Computed values

At the r2SCAN+rVV10 level, PdClF [P21] shows a volume of 18 Å³ per atom.
At the r2SCAN+rVV10 level, RbNb3O2N4 [C2/c] shows a volume of 15 Å³ per atom.
According to DFT-r2SCAN, monoclinic K2Ca3Ge8 [Pm, monoclinic] has a volume of 27 Å³ per atom.
At the DFT-PBE level, triclinic GeAs2O4F2 [P1, triclinic] shows a volume of 20 Å³ per atom.
At the DFT-PBE level, hexagonal LaCuGe [P63/mmc, hexagonal] shows a volume of 22 Å³ per atom.
According to DFT-r2SCAN, rhombohedral K2Pd3Pb4 [R-3m, rhombohedral] has a volume of 27 Å³ per atom.
At the PBE0 level, monoclinic Tl3AlF6 (thallium hexafluoroaluminate) [C2/m, monoclinic] shows a volume of 18 Å³ per atom.
At the DFT (LDA) level, hexagonal CoSe (cobalt(II) selenide) [P63/mmc, hexagonal] shows a volume of 14 Å³ per atom. In experiments on CoSe (P63/mmc), the volume is 15.12 Å³/atom (diffraction).
At the DFT-r2SCAN level, triclinic KCu2Mo2Cl9 [P1, triclinic] shows a volume of 26 Å³ per atom.
At the DFT-PBE level, monoclinic La2Mn2Si2C [C2/m, monoclinic] shows a volume of 18 Å³ per atom.
At the vdW-DF-cx level, hexagonal TlBr (thallium bromide) [P-6m2, hexagonal] shows a volume of 35 Å³ per atom. Experimentally, TlBr (Pm-3m) has a volume of 31.52 Å³/atom (diffraction).
At the r2SCAN+rVV10 level, vacancy-ordered double perovskite rubidium hexachlorotitanate [Fm-3m, cubic] shows a volume of 26 Å³ per atom. When it is measured, the volume is 27.13 Å³/atom (diffraction).
At the r2SCAN+rVV10 level, rhombohedral Ag2TcBr6 [R-3, rhombohedral] shows a volume of 27 Å³ per atom.
At the DFT-PBE level, orthorhombic LiZn2ReN4 [Pmn21, orthorhombic] shows a volume of 12 Å³ per atom.
At the r2SCAN+rVV10 level, monoclinic P5Te [C2/m, monoclinic] shows a volume of 22 Å³ per atom.
According to DFT-PBE, Na2ZnSiO4 [Pc] has a volume of 13 Å³ per atom. Measurements on it find a volume of 12.51 Å³/atom (diffraction).
According to r2SCAN+U, NaBaVO4 [P1] has a volume of 16 Å³ per atom.
According to DFT-HSE06, trigonal AgYTe2 [P3m1, trigonal] has a volume of 32 Å³ per atom.
According to r2SCAN+rVV10, rhombohedral AuGeP [R3m, rhombohedral] has a volume of 21 Å³ per atom.
At the DFT-PBE level, ErMoB3 [P21/m] (no spin) shows a volume of 11 Å³ per atom. Measurements on ErMoB3 (P21/m) find a volume of 11.31 Å³/atom (diffraction).
According to DFT-r2SCAN, Na2LiPO4 [Pmn21] has a volume of 12 Å³ per atom.
At the DFT-r2SCAN level, tetragonal OsBeGe [I4mm, tetragonal] shows a volume of 12 Å³ per atom.
At the DFT-r2SCAN level, monoclinic DyMoO4Cl [C2/m, monoclinic] shows a volume of 17 Å³ per atom.
According to DFT-r2SCAN, hexagonal BaZnSi [P63/mmc, hexagonal] has a volume of 27 Å³ per atom. Measurements on it find a volume of 26.90 Å³/atom (diffraction).